DFT results

| formula | symmetry | case | method | remark | result | measured |
|---|---|---|---|---|---|---|
| Pd₃Pt₅ | Amm2, orthorhombic | - | HSE06 hybrid DFT | - | computed band gap 0.00 eV | - |
| hafnium digermanide | Cmcm, orthorhombic | - | MACE-MPA-0 (machine-learned potential) | without LO-TO splitting | highest zone-center phonon frequency 216 cm-1 | - |
| ReInAl₂ | I4/mmm, tetragonal | lattice fixed to that of MnInAl₂ | r2SCAN-L | - | density of states within about 0.2 eV of the Fermi level 0.563 states/eV per atom; mean Fermi velocity 3.487 10⁵ m/s | - |
| Al₄GeHfO₁₀ | Amm2, orthorhombic | - | PET-MAD-S 1.6 (machine-learned potential) | without LO-TO splitting | highest zone-center phonon frequency 887 cm-1 | - |
| TaSiAs | P4/nmm | - | r2SCAN meta-GGA | - | resistivity from phonons at 300 K (in the basal plane) 42.11 μΩ cm; resistivity from phonons at 300 K (along c) 41.88 μΩ cm; electron-phonon coupling constant λ 0.276; electrons' mean free path at 300 K 8.064 nm | TaSiAs (P4/nmm): resistivity = 310 μΩ cm (nanostructure, 620 nm, in the basal plane, 300 K, four-terminal resistance), resistivity = 398 μΩ cm (nanostructure, 725 nm, 300 K, four-terminal resistance) |
| Ba₂SrB₂O₆ | R3̄m, rhombohedral | - | DD-RSH-CAM | - | computed band gap 6.97 eV | - |
| Sc₃C₂ | R3̄m, rhombohedral | lattice fixed to that of Sc₃N₂ | r2SCAN meta-GGA | - | density of states within about 0.2 eV of the Fermi level 0.413 states/eV per atom | - |
| β-cristobalite-type GeO2 | I-42d | +1% biaxial strain in the (001) plane | DFT (PBEsol) | - | lowest optical phonon at the zone centre (negative if imaginary) 145.3 cm⁻¹; mean lattice thermal conductivity at 300 K 9.766 W/(m K); lattice thermal conductivity across the c axis at 300 K 11.15 W/(m K); lattice thermal conductivity along the c axis at 300 K 6.994 W/(m K); mean lattice thermal conductivity at 300 K with a single isotope of each element 9.894 W/(m K) | GeO2 (P42/mnm): thermal conductivity = 52.9 W/(m K) (film, 1100 nm, along c, 300 K, time-domain thermoreflectance) |
| Ta2NbC2 | C2/c | - | PBEsol+DMFT | - | largest lasting moment of a d shell in the paramagnet 0.035 μB; largest instantaneous moment of a d shell 1.679 μB; mass enhancement of the quasiparticles 1.026 | - |
| Ba2LuPO6 | Fm-3m | -0.8% biaxial strain in the (001) plane | HSE06 hybrid DFT | - | volume 12.4 Å³/atom | - |
| PdCo₃GeSi₃ | R3, rhombohedral | - | PBEsol+DMFT | - | largest lasting moment of a d shell in the paramagnet 0.096 μB; largest instantaneous moment of a d shell 1.336 μB; mass enhancement of the quasiparticles 1.243 | - |
| LuTaS₄ | C2/c, monoclinic | - | DFT (PBEsol) | - | volume 20.2 Å³/atom | - |
| Cd₂Zn₂S₃Se | Cmm2, orthorhombic | under uniaxial strain of +1.2% in the [010] direction | MACE-MPA-0 (machine-learned potential) | - | volume 24.0 Å³/atom | - |
| perovskite MgGeO3 | Pnma | - | rigid-ion Morse (force field) | - | volume 9.4 Å³/atom | MgGeO3 (C2/c): volume = 10.88 Å³/atom (293 K, diffraction) |
| InGa₅Se₅S | Cm, monoclinic | - | r2SCAN+D3(BJ) | - | mean electron effective mass 0.15 m_e | - |
| strontium oxide | P4₂/mnm, tetragonal | - | r2SCAN meta-GGA | - | computed band gap 2.67 eV | SrO (Fm-3m): band gap = 5.8 eV |
| CsCl-type cobalt aluminide | - | +2% equibiaxial strain in (111) | DFT (PBEsol) | without LO-TO splitting | highest zone-center phonon frequency 349 cm-1 | - |
| NbAgCu₄ | F4̄3m, cubic | lattice fixed to that of NbRuCu₄ | HSE06 hybrid DFT | without LO-TO splitting | highest zone-center phonon frequency 386 cm-1 | - |
| SnGe₈C₃ | Pmm2, orthorhombic | - | HSEsol | - | computed band gap 0.00 eV | - |
| Mg3Ga2O6 | R3m | - | evGW0@r2SCAN | - | computed smallest direct gap 4.912 eV | - |
| Zr2N2Se | P-3m1 | - | DFT (PBEsol) | - | lowest optical phonon at the zone centre (negative if imaginary) 128.9 cm⁻¹; mean lattice thermal conductivity at 300 K 15.87 W/(m K); lattice thermal conductivity across the c axis at 300 K 18.46 W/(m K); lattice thermal conductivity along the c axis at 300 K 10.67 W/(m K); mean lattice thermal conductivity at 300 K with a single isotope of each element 17.32 W/(m K) | - |
| Cd₃Be₃S₂Se₄ | P3m1, trigonal | - | AM05 | - | hole mass (harmonic mean over directions) 0.451 m_e | - |
| orthorhombic LaGaO3 | Pnma | +0.75% biaxial strain in the (001) plane | HSE06 hybrid DFT | - | computed band gap 5.37 eV | unstrained LaGaO3 (Pnma): band gap = 4.4 eV |
| Co₂AlGe₂ | P3̄m1, trigonal | +2% equibiaxial strain in (0001) | DFT-LDA | - | volume 13.3 Å³/atom | - |